With PET-OMat-S (machine-learned potential), we obtain for CsMgAuTe2 in Cmme a formation enthalpy of -0.80 eV per atom.
Calculations on tetragonal Ti$_2$Ag in I4/mmm with LAK yield an atomic volume of 18.1 Å3/atom.
With mBEEF, we obtain for L12 FePt3 in Pm-3m (remark: not the ground state) a net magnetization of 1.11 μB/atom. Measurements on FePt3 (disordered fcc, Fm-3m) find a saturation moment per atom of 1 μB (disordered by cold working, low temperature).
Calculations on orthorhombic Rb$_2$GeClBr$_3$ in Immm with HSE06 yield a formation enthalpy of -1.44 eV per atom.
Calculations on PbSnS2 in Amm2 with r2SCAN+rVV10 (remark: without LO-TO splitting) yield a highest Γ-point phonon frequency of 270 cm^-1.
Calculations on monoclinic Bi$_2$TlO$_4$F in C2/m with r2SCAN+D3(BJ) (remark: without LO-TO splitting) yield a highest Γ-point phonon frequency of 487 cm^-1.
Calculations on hexagonal LiSrP in P6$_3$/mmc (lattice parameters set to LiSrAs values) with HSE06 yield a theoretical minimum direct energy gap of 2.147 eV and a median of the energy distribution of optical transitions of 4.639 eV.
Calculations on tetragonal La$_4$ZrPb$_3$O$_4$ in I4mm with HSE12s+SOC yield an atomic volume of 24.3 Å3/atom.
Calculations on monoclinic Ba$_3$Cu$_2$AgO$_6$ in C2/m with r2SCAN yield a theoretical band gap E$_g$ of 0.00 eV.
Calculations on orthorhombic K$_2$CuI in Cmcm with PET-MAD-S 1.6 (machine-learned potential) yield a formation enthalpy of -0.70 eV per atom.
With r2SCAN, we obtain for triclinic AlGaP$_2$Te$_6$Se$_2$ in P1 a m$_e$* of 0.51 m_e.
Calculations on tetragonal TaW$_7$ in P4/mmm with SCAN (remark: doubtful) yield an electronic density of states near the Fermi level (within about 0.2 eV) of 0.338 states/eV per atom.
With r2SCAN+D3(BJ), we obtain for rhombohedral AlTe in R3m (under 4 GPa pressure) an atomic volume of 27.9 Å3/atom.
Calculations on chalcopyrite CdSnP2 in I-42d (+4.5% shear strain between [001] and [100]) with HSE06 (remark: without LO-TO splitting) yield a highest Γ-point phonon frequency of 354 cm^-1.
With PBEsol, we obtain for rhombohedral BaCu$_2$Al in R$\bar{3}$m (ε_[0001] = +1.5%, uniaxial) an electronic density of states near the Fermi level (within about 0.2 eV) of 0.515 states/eV per atom, an average v$_F$ of 5.685 10⁵ m/s, an energy relative to the unstrained structure of 0.992 meV per atom and a uniaxial stress (+ tensile, − compressive) of 1.073 GPa.
With r2SCAN+SOC, we obtain for hexagonal Zr$_2$S in P6$_3$/mmc an atomic volume of 20.4 Å3/atom.
With PET-OMAD-S (machine-learned potential), we obtain for trigonal MgScCu$_2$Ga$_2$ in P$\bar{3}$m1 a polycrystalline shear modulus in the Voigt-Reuss-Hill approximation of 48.25 GPa, an isotropic Young's modulus in the Voigt–Reuss–Hill (VRH) scheme of 120.8 GPa, a C$_{11}$ of 183.3 GPa, a C$_{12}$ of 58.69 GPa, a C$_{13}$ of 38.63 GPa and a C$_{33}$ of 114.9 GPa.
Calculations on LiGaSe2 in P-4m2 with HISS yield an atomic volume of 22.7 Å3/atom. Experiment gives LiGaSe2 (Pna21) a volume of 22.98 Å³/atom (diffraction).
Calculations on tetragonal Pt$_4$NiPd$_3$Si$_4$ in I$\bar{4}$2m with WC (remark: doubtful: it includes the strain energy of another functional's geometry) yield a formation enthalpy of -0.64 eV per atom.
With HISS+SOC, we obtain for monoclinic Zn$_2$SnTeSe$_3$ in Cm a theoretical band gap E$_g$ of 1.25 eV.
With HSE06, we obtain for trigonal InAl$_3$P$_3$As in P3m1 a lowest zone-center optical phonon frequency (negative if imaginary) of 58.90 cm^-1.
With r2SCAN-L, we obtain for cubic Y$_2$AgSn in Fm$\bar{3}$m an atomic volume of 25.1 Å3/atom.
With r2SCAN+rVV10, we obtain for α-SnS in Pnma (under 4.5 GPa pressure) a theoretical band gap E$_g$ of 0.33 eV. As measured, SnS (orthorhombic (GeS-type, Pnma)) at ambient pressure has a band gap of 1.16 eV (single crystal, 20 K, x-polarised optical absorption).
With PBEsol, we obtain for orthorhombic PdSe$_2$F in C222$_1$ an atomic volume of 18.4 Å3/atom.
With MACE-MPA-0 (machine-learned potential), we obtain for VCu in Pmma an atomic volume of 12.6 Å3/atom.
Calculations on monoclinic Lu$_4$O$_4$H$_3$F in Pm with SevenNet-l3i5 (machine-learned potential) yield a compression modulus of 127 GPa.
With BEEF-vdW, we obtain for rhombohedral Ti$_3$Si$_4$C$_7$ in R3m ((10$\bar{1}$0) biaxial strain, ε = +2%) an energy relative to the unstrained structure of 11.30 meV per atom and an average of the two in-plane principal stresses (tension taken as positive) of 7.650 GPa.
Calculations on rhombohedral Ga$_2$Al$_3$As$_4$Sb in R3m with GFN1-xTB (tight binding) yield an atomic volume of 23.4 Å3/atom.
With PBEsol, we obtain for orthorhombic Sc$_2$Ni$_2$Sn in Immm a Debye temperature from elastic constants of 297.8 K.
Calculations on tetragonal YSc$_2$GaO in P4/mmm with SevenNet-l3i5 (machine-learned potential) yield an atomic volume of 18.5 Å3/atom.
Calculations on tetragonal NaRbK$_2$OI$_2$ in I4mm with SCAN+rVV10 yield a theoretical band gap E$_g$ of 1.70 eV.
Calculations on orthorhombic HfSn$_3$Zr$_4$O$_2$ in Fmmm with PBEsol yield an electronic density of states near the Fermi level (within about 0.2 eV) of 0.518 states/eV per atom, a polycrystalline shear modulus in the Voigt-Reuss-Hill approximation of 52.49 GPa, an isotropic Young's modulus in the Voigt–Reuss–Hill (VRH) scheme of 136.6 GPa, a Poisson's ratio ν$_H$ in the Hill approximation of 0.301, a longitudinal wave velocity of the polycrystalline aggregate of 4.762 km/s and a shear sound speed (polycrystalline) of 2.541 km/s.